GGA-PBEsol run on orthorhombic GeSiO4 (Cmmm), neutral V_Si center, supercell size: 24 atoms finished: mean outward NN displacement Δr around the defect = 0.116 Å, largest host-atom relaxation distance = 0.182 Å
GGA-PBE run on δ-AuSn (P63/mmc) finished: atomic volume = 23.9 Å^3/atom [experiment: volume 22.35 Å³/atom (diffraction)]
GGA-PBE run on AuGa, (001) film, about 10 Å thick, with Al for the outermost Ga finished: workfunction = 4.20 eV
r²SCAN run on rhombohedral CrSiTe3 (R-3), free-standing 2D crystal, 1 ML finished: hole effective mass (harmonic mean over directions) = 0.228 m_0, largest on-site spin moment = 3.296 Bohr magnetons